DFT results

Formula, Space group, System, expt., Method, Remark, Result
Al₂Ir, "Fm3̄m, cubic", -, -, RPA@r²SCAN, -, heat of formation -0.7 eV atom⁻¹
PtNi, R-3m, -, "Ni0.5Pt0.5 (alloy, Fm-3m): saturation moment per atom 0.22 μB (average moment per atom)", HISS, -, total magnetic moment per atom 0.7 μB per atom
NaYW2O8, I-4, -, -, HSE06 hybrid DFT, -, computed minimum direct band gap 5.545 eV
Ba₂BrInO₃, "P4/nmm, tetragonal", -, -, DFT (PBEsol), -, static dielectric constant 27
GaAlN2, P-4m2, "+1.6% biaxial strain in the (001) plane, other dimensions held", -, r²SCANh, -, computed bandgap 3.8 eV
HfZr2N, Immm, -, -, DFT (PBEsol), -, B0 146 GPa
WAl, P4/nmm, -, -, PET-OMAD-S (machine-learned potential), without LO-TO splitting, highest-frequency Γ mode without LO–TO splitting 362 cm⁻¹
NbNi₃, "Pmmn, orthorhombic", under biaxial strain of +0.8% in the (010) plane, unstrained NbNi3 (Pmmn): volume 12.44 Å³/atom (diffraction), HSE06 hybrid DFT, -, mean atomic volume 12 A^3/atom
GaGeRb, "P6₃/mmc, hexagonal", -, -, HSE06 hybrid DFT, -, mean atomic volume 31 A^3/atom
PbSWO6, P3, on the lattice of BaSWO6, -, DFT (PBEsol), -, computed bandgap 2.8 eV
HfTiZn, "P4/nmm, tetragonal", -, -, HISS+SOC, -, mean atomic volume 18 A^3/atom
Pt2AgGa2, P-3m1, on the lattice of Pt2ZnGa2, -, PET-OMat-S (machine-learned potential), -, lowest optical-branch frequency at the BZ center (negative for an imaginary mode) 80.63 cm⁻¹
LaPtRhY, "Amm2, orthorhombic", -, -, HSE06 hybrid DFT, -, mean atomic volume 23 A^3/atom
F₈MgNbO₂V, "Cm, monoclinic", -, -, PET-OMat-S+D3(BJ) (machine-learned potential), without LO-TO splitting, highest-frequency Γ mode without LO–TO splitting 1072 cm⁻¹
Ba₂MnO₆Te, "Fm3̄m, cubic", -, "volume 13.84 Å³/atom (100 K, diffraction)", HSE12s, not the ground state, mean atomic volume 14 A^3/atom
AlGeP, "P3m1, trigonal", -, -, HSE06 hybrid DFT, -, computed minimum direct band gap 1.804 eV
Fe₅Ru, "Cmmm, orthorhombic", -, -, PET-OMat-S (machine-learned potential), -, isotropic shear modulus μ (Hill approximation) 78.34 GPa; aggregate Young's modulus Y (VRH) 200.2 GPa; polycrystalline Poisson's ratio ν (Hill average) 0.278; polycrystalline longitudinal sound velocity 5.409 km s⁻¹; vt (polycrystal) 2.999 km s⁻¹; Debye temperature from elastic wave velocities 433.4 K
Ni3InAl2, P4/mmm, -, -, optB88-vdW, -, heat of formation -0.5 eV atom⁻¹
AuHf₄Rh, "P4/mmm, tetragonal", -, -, DFT (PBEsol), -, density of states within about 0.2 eV of the Fermi energy 0.539 states/eV per atom; isotropic shear modulus μ (Hill approximation) 61.27 GPa; aggregate Young's modulus Y (VRH) 162.1 GPa; second-order elastic constant C11 224.5 GPa; second-order elastic constant C12 116.2 GPa; second-order elastic constant C13 124.9 GPa
BaNi₄Sr, "Immm, orthorhombic", -, -, DFT (PBEsol), without LO-TO splitting, highest-frequency Γ mode without LO–TO splitting 282 cm⁻¹
Ag₂LaLuO₂, "Imma, orthorhombic", -, -, HSE06 hybrid DFT, doubtful: the cell and its end members may not have kept one structure, formation energy referenced to the P4/nmm phases of LaAgO and LuAgO 9.899 meV atom⁻¹
Ge₂Hf₃Ti, "Fmm2, orthorhombic", -, -, PET-OMat-S (machine-learned potential), -, lowest optical-branch frequency at the BZ center (negative for an imaginary mode) 92.91 cm⁻¹
MgSe₂Sn₂Te, "P3m1, trigonal", -, -, r2SCAN meta-GGA, -, heat of formation -0.6 eV atom⁻¹
Cu₂InPd₂Sn, "I4mm, tetragonal", -, -, vdW-DF2, -, computed bandgap 0.0 eV